First-principles data

cubic O4W2Zn in Fd-3m was studied in r2SCAN+U, where its largest atomic magnetic moment equals 1.47 Bohr magnetons, its saturation magnetic polarisation Js equals 0.00 T and its ferromagnetic stabilization energy relative to the lowest competing magnetic order equals -385 meV per magnetic atom.
Within DFT (PBE), hexagonal Co3FeMg2 in P63/mmc is found to have a largest atomic magnetic moment of 2.40 Bohr magnetons, a saturation magnetic polarisation Js of 0.90 T, a magnitude of the spin polarisation of the Fermi-level density of states of 51 % and a ferromagnetic stabilization energy relative to the lowest competing magnetic order of 56 meV per magnetic atom.
monoclinic CoCu2Ni2O5 in C2/m was studied in r2SCAN+U, where its largest atomic magnetic moment equals 2.54 Bohr magnetons, its saturation magnetic polarisation Js equals 0.00 T and its ferromagnetic stabilization energy relative to the lowest competing magnetic order equals -65 meV per magnetic atom.
As measured, Rh2MnSn (Fm-3m) has a saturation moment per atom of 0.775 μB (L2_1). Heusler Rh2MnSn in Fm-3m was studied in r2SCAN+rVV10, where its largest atomic magnetic moment equals 3.99 Bohr magnetons, its saturation magnetic polarisation Js equals 0.97 T, its magnitude of the spin polarisation of the Fermi-level density of states equals 63 % and its ferromagnetic stabilization energy relative to the lowest competing magnetic order equals 20 meV per magnetic atom.
Within r2SCAN+rVV10, tetragonal Li2Mn2NP in P4mm is found to have a largest atomic magnetic moment of 3.44 Bohr magnetons, a saturation magnetic polarisation Js of 0.00 T and a ferromagnetic stabilization energy relative to the lowest competing magnetic order of -610 meV per magnetic atom.
Within DFT (r2SCAN), monoclinic CoF3La2O3 in C2/c is found to have a largest atomic magnetic moment of 2.88 Bohr magnetons, a saturation magnetic polarisation Js of 0.00 T and a ferromagnetic stabilization energy relative to the lowest competing magnetic order of -111 meV per magnetic atom.
cubic FeIr in Pm-3m was studied in DFT (r2SCAN), where its largest atomic magnetic moment equals 3.35 Bohr magnetons, its saturation magnetic polarisation Js equals 0.00 T, its magnitude of the spin polarisation of the Fermi-level density of states equals 0.0 % and its ferromagnetic stabilization energy relative to the lowest competing magnetic order equals -138.2 meV per magnetic atom.
rhombohedral FeMoNbO7 in R3 was studied in DFT (r2SCAN), where its largest atomic magnetic moment equals 3.65 Bohr magnetons, its saturation magnetic polarisation Js equals 0.00 T and its ferromagnetic stabilization energy relative to the lowest competing magnetic order equals -19 meV per magnetic atom.
KVF3 in P63/mmc was studied in r2SCAN+U, where its largest atomic magnetic moment equals 2.20 Bohr magnetons, its saturation magnetic polarisation Js equals 0.00 T and its ferromagnetic stabilization energy relative to the lowest competing magnetic order equals -95.8 meV per magnetic atom.
Within DFT (r2SCAN), monoclinic Ag2F9Na2 in C2/m (remark: the magnetic order is undecided) is found to have a largest atomic magnetic moment of 0.71 Bohr magnetons, a saturation magnetic polarisation Js of 0.00 T and a ferromagnetic stabilization energy relative to the lowest competing magnetic order of -1 meV per magnetic atom.
SrThF4 in I4/mcm was studied in DFT (r2SCAN), where its largest atomic magnetic moment equals 0.06 Bohr magnetons, its saturation magnetic polarisation Js equals 0.00 T, its magnitude of the spin polarisation of the Fermi-level density of states equals 0.0 % and its ferromagnetic stabilization energy relative to the lowest competing magnetic order equals -10.6 meV per magnetic atom.
orthorhombic AgF3Na in Pnma was studied in DFT (r2SCAN), where its largest atomic magnetic moment equals 0.52 Bohr magnetons, its saturation magnetic polarisation Js equals 0.00 T and its ferromagnetic stabilization energy relative to the lowest competing magnetic order equals -41 meV per magnetic atom.
tetragonal Mn3NRu in P-4m2 was studied in DFT (PBE), where its largest atomic magnetic moment equals 2.09 Bohr magnetons, its saturation magnetic polarisation Js equals 0.00 T, its magnitude of the spin polarisation of the Fermi-level density of states equals 0.0 % and its ferromagnetic stabilization energy relative to the lowest competing magnetic order equals -173 meV per magnetic atom.
Within r2SCAN+U, trigonal Cl6CrCuRb2 in P-3m1 is found to have a largest atomic magnetic moment of 2.80 Bohr magnetons, a saturation magnetic polarisation Js of 0.00 T and a ferromagnetic stabilization energy relative to the lowest competing magnetic order of -1 meV per magnetic atom.
Within DFT (PBE), cubic LiMnNiSi in F-43m is found to have a largest atomic magnetic moment of 3.41 Bohr magnetons, a saturation magnetic polarisation Js of 0.99 T, a magnitude of the spin polarisation of the Fermi-level density of states of 100 % and a ferromagnetic stabilization energy relative to the lowest competing magnetic order of 214 meV per magnetic atom.
cubic Cr2Mn3O12Si3 in Ia-3d was studied in r2SCAN+U (remark: the magnetic order is undecided), where its largest atomic magnetic moment equals 4.39 Bohr magnetons and its saturation magnetic polarisation Js equals 1.20 T.
Experimentally, CsFeO2 (Pbca) has an ordered moment of 3.9 μB (for Fe, neutron powder diffraction). Within r2SCAN+U, tetragonal CsFeO2 in I-42d is found to have a largest atomic magnetic moment of 3.67 Bohr magnetons, a saturation magnetic polarisation Js of 0.00 T and a ferromagnetic stabilization energy relative to the lowest competing magnetic order of -344 meV per magnetic atom.
tetragonal Cu2Mn3Te4 in P-42m was studied in r2SCAN+rVV10, where its largest atomic magnetic moment equals 4.27 Bohr magnetons, its saturation magnetic polarisation Js equals 0.00 T and its ferromagnetic stabilization energy relative to the lowest competing magnetic order equals -231 meV per magnetic atom.
Within r2SCAN+U, trigonal BaCrO6Re in P312 is found to have a largest atomic magnetic moment of 2.37 Bohr magnetons, a saturation magnetic polarisation Js of 0.00 T and a ferromagnetic stabilization energy relative to the lowest competing magnetic order of -4 meV per magnetic atom.
orthorhombic Fe2MnP6 in Pnnm was studied in DFT (PBE), where its largest atomic magnetic moment equals 0.94 Bohr magnetons, its saturation magnetic polarisation Js equals 0.10 T, its magnitude of the spin polarisation of the Fermi-level density of states equals 100 % and its ferromagnetic stabilization energy relative to the lowest competing magnetic order equals 0.0 meV per magnetic atom.
Within DFT (r2SCAN), tetragonal FeGeMn in P4/nmm is found to have a largest atomic magnetic moment of 3.30 Bohr magnetons, a saturation magnetic polarisation Js of 1.58 T, a magnitude of the spin polarisation of the Fermi-level density of states of 15 % and a ferromagnetic stabilization energy relative to the lowest competing magnetic order of 12 meV per magnetic atom.
monoclinic Br6GdRb3 in C2 was studied in r2SCAN+rVV10 (remark: the magnetic order is undecided), where its largest atomic magnetic moment equals 6.97 Bohr magnetons, its saturation magnetic polarisation Js equals 0.19 T and its ferromagnetic stabilization energy relative to the lowest competing magnetic order equals 0.0 meV per magnetic atom.
monoclinic BCaFeO4 in Pm was studied in DFT (r2SCAN), where its largest atomic magnetic moment equals 3.62 Bohr magnetons, its saturation magnetic polarisation Js equals 0.00 T and its ferromagnetic stabilization energy relative to the lowest competing magnetic order equals -227 meV per magnetic atom.
Mn2FeCl6 in Pnnm was studied in DFT (r2SCAN), where its largest atomic magnetic moment equals 4.40 Bohr magnetons, its saturation magnetic polarisation Js equals 0.00 T and its ferromagnetic stabilization energy relative to the lowest competing magnetic order equals -59 meV per magnetic atom.
Within DFT (r2SCAN), cubic Al6GdLu in Fm-3m is found to have a largest atomic magnetic moment of 7.14 Bohr magnetons, a saturation magnetic polarisation Js of 0.00 T, a magnitude of the spin polarisation of the Fermi-level density of states of 0.0 % and a ferromagnetic stabilization energy relative to the lowest competing magnetic order of -48 meV per magnetic atom.
In experiments on HgCr2O4 (Fd-3m), the ordered moment is 1.74 μB (for Cr, assuming a single magnetic phase, at a low temperature, by neutron diffraction, on a polycrystal). HgCr2O4 in Fd-3m was studied in DFT (PBE), where its largest atomic magnetic moment equals 2.40 Bohr magnetons, its saturation magnetic polarisation Js equals 0.00 T and its ferromagnetic stabilization energy relative to the lowest competing magnetic order equals -7 meV per magnetic atom.
Within r2SCAN+U+rVV10, Li11Mn2Br2Cl13 in Immm is found to have a largest atomic magnetic moment of 4.45 Bohr magnetons, a saturation magnetic polarisation Js of 0.00 T and a ferromagnetic stabilization energy relative to the lowest competing magnetic order of -18.2 meV per magnetic atom.
Within r2SCAN+rVV10, trigonal ClOsTh in P-3m1 (remark: the magnetic order is undecided) is found to have a largest atomic magnetic moment of 0.13 Bohr magnetons, a saturation magnetic polarisation Js of 0.02 T, a magnitude of the spin polarisation of the Fermi-level density of states of 25 % and a ferromagnetic stabilization energy relative to the lowest competing magnetic order of 0.0 meV per magnetic atom.
hexagonal MnNb3S6 in P6322 was studied in DFT (PBE), where its largest atomic magnetic moment equals 3.78 Bohr magnetons, its saturation magnetic polarisation Js equals 0.27 T, its magnitude of the spin polarisation of the Fermi-level density of states equals 73 % and its ferromagnetic stabilization energy relative to the lowest competing magnetic order equals 7 meV per magnetic atom.
cubic Mn2PdRh in Fm-3m was studied in DFT (r2SCAN) (remark: the magnetic order is undecided), where its largest atomic magnetic moment equals 4.03 Bohr magnetons, its saturation magnetic polarisation Js equals 1.86 T, its magnitude of the spin polarisation of the Fermi-level density of states equals 16 % and its ferromagnetic stabilization energy relative to the lowest competing magnetic order equals 0.0 meV per magnetic atom.
Within DFT (r2SCAN), HgFeO3 in R-3c is found to have a largest atomic magnetic moment of 3.26 Bohr magnetons, a saturation magnetic polarisation Js of 0.86 T and a magnitude of the spin polarisation of the Fermi-level density of states of 95 %.
Within DFT (r2SCAN), cubic GdPd3Te4 in Pm-3n is found to have a largest atomic magnetic moment of 7.03 Bohr magnetons, a saturation magnetic polarisation Js of 0.00 T, a magnitude of the spin polarisation of the Fermi-level density of states of 0.0 % and a ferromagnetic stabilization energy relative to the lowest competing magnetic order of -4 meV per magnetic atom.